[hybrid DFT (HSE06)] delta-cesium lead iodide (Pnma, no. 62): calculated bandgap = 3.18 eV
[MS-B86bl] ordered In0.2Al0.8P0.2As0.8 (Imm2, no. 44): calculated bandgap = 1.56 eV
[DFT (PBEsol)] SrGeCl6 (Fm-3m, no. 225): calculated bandgap = 1.56 eV
[r2SCAN+rVV10] Ta10ZrV (C2/m, no. 12): calculated bandgap = 0.00 eV
[CAM-B3LYP] β-gallium selenide (P6_3/mmc, no. 194), uniaxially strained by +0.75% along [1-100]: calculated bandgap = 4.28 eV [measured: unstrained GaSe (P63/mmc): band gap 2.0 eV]
[DFT (LDA)] HfVS2Te2 (P-3m1), on the lattice of HfSnS2Te2: calculated bandgap = 0.00 eV
[HISS] VMnAl2 (F-43m, no. 216): calculated bandgap = 0.50 eV
[DFT (r2SCAN)] MnFe3Al6 (Amm2) (remark: doubtful): calculated bandgap = 0.00 eV
[hybrid DFT (HSE06)] Hf2TaNi (P4/mmm, no. 123): calculated bandgap = 0.00 eV
[HSE03] MgHfIrAl (F-43m, no. 216): calculated bandgap = 1.37 eV
[HSEsol+SOC] InAl4SbAs4 (R3m), -1% biaxial strain in the (11-20) plane: calculated bandgap = 1.08 eV
[r2SCAN+rVV10] TaWSe2Te2 (P3m1), -0.5% biaxial strain in the (0001) plane: calculated bandgap = 0.00 eV
[DFT (r2SCAN)] VRuFe4 (F-43m, no. 216), lattice parameters set to TaRuFe4 values (remark: doubtful): calculated bandgap = 0.00 eV
[DFT (PBEsol)] Cu2ZrTe3 (C2/m, no. 12), at 4 GPa: calculated bandgap = 0.00 eV
[hybrid DFT (HSE06)] Pt5Au (P4/mmm, no. 123): calculated bandgap = 0.00 eV
[hybrid DFT (HSE06)] ordered RbLi2P0.5Sb0.5 (Pmm2, no. 25), lattice parameters set to Cs2Li4PSb values: calculated bandgap = 0.87 eV